Simulation summary

- Ti3As in Pm-3n: PBEsol+DMFT maximum dynamically screened moment of a d shell in the paramagnetic state 0.272 μ_B, largest instantaneous d-shell moment m_inst 1.675 μ_B, effective mass enhancement 1.250
- Ni2PtFeMn2 in P4mm: mBEEF DOS near E_F (about ±0.2 eV) 0.481 states/eV per atom, spin polarization near E_F -38.20 %, largest single-site spin moment (m_max) 3.853 μ_B
- ordered Hg0.5Zn0.5Se0.5Te0.5 in Pmn21, under uniaxial strain of +1% in the [100] direction, other dimensions fixed: Stillinger-Weber (force field) ΔE vs. the undeformed cell 0.637 meV atom⁻¹, applied uniaxial stress (σ > 0 for tension) 0.724 GPa
- AuF, free-standing 2D crystal, lattice fixed to that of TlF: PBEsol nearest-neighbor distance averaged over all atoms 2.088 Å, geometric thickness (center to center of the outermost atoms) 3.323 Å, average distance from the Au site to its 5 nearest neighbors 2.463 Å
- VRu2O6 in P42/mnm: PBEsol+DMFT maximum dynamically screened moment of a d shell in the paramagnetic state 0.518 μ_B, largest instantaneous d-shell moment m_inst 1.615 μ_B, effective mass enhancement 1.543
- BiNbO4 in Cmc21, -2% uniaxial strain along [100]: OFR2 calculated lowest direct bandgap 2.923 eV; vs experiment: unstrained BiNbO4 (P-1): band gap = 3.36 eV (powder, diffuse reflectance)
- Ni2PdFe4Mn in Pmmm: PBEsol net spin moment 1.9 μB/atom
- Fr2CuCl5 in P4/mmm, +1.5% biaxial strain in the (001) plane: PBEsol DOS near E_F (about ±0.2 eV) 0.499 states/eV per atom, spin polarization near E_F 50.43 %, ΔE vs. the undeformed cell 0.369 meV atom⁻¹, mean in-plane stress (negative in compression) 0.161 GPa